## La2MgC4 in P4/mbm, (210) surface
r2SCAN results
surface energy per unit area: 1.08 J m⁻²

## Li₂SrCa₂Ge₂Te₄Se₂ in R-3m, #166
r²SCAN+rVV10 results
mass density: 4.71 g/cm^3
decomposition energy (negative if stable): 84 meV per atom
E_coh: 3.79 eV per atom

## Be₂HfO₄ in C222, #21
r2SCAN results
G: 110 GPa
Young's modulus (Y): 283 GPa

## BaNi2P4 in Immm
r2SCAN results
atomic volume: 17.5 Å³/atom

## ScGaRh₂O₆ in R3, #146
r2SCAN results
B0: 216 GPa

## L12 Ni₃Pd
r2SCAN results
magnetic moment: 0.68 μB/atom
expt.: Ni0.75Pd0.25 (alloy, Fm-3m): saturation moment per atom 0.59 μB

## V5S8 in C2/m
r2SCAN results
atomic volume: 19.2 Å³/atom

## Ca₂CuNi₂V₃O₁₂ in C2/c, #15
r²SCAN+U results
remark: without scattering by spins
κL along a at 300 K (BTE, r2SCAN+U): 2.18 W m⁻¹ K⁻¹
κ_lat,b (300 K, BTE, r²SCAN+U): 1.85 W m⁻¹ K⁻¹
κph ∥ c (300 K, BTE, r2SCAN with Hubbard U): 1.95 W m⁻¹ K⁻¹
lattice thermal conductivity along the most conductive direction at 300 K (BTE, r2SCAN+U): 2.33 W m⁻¹ K⁻¹
average κL at 300 K without isotope scattering (r2SCAN+U, phonon BTE): 2.00 W m⁻¹ K⁻¹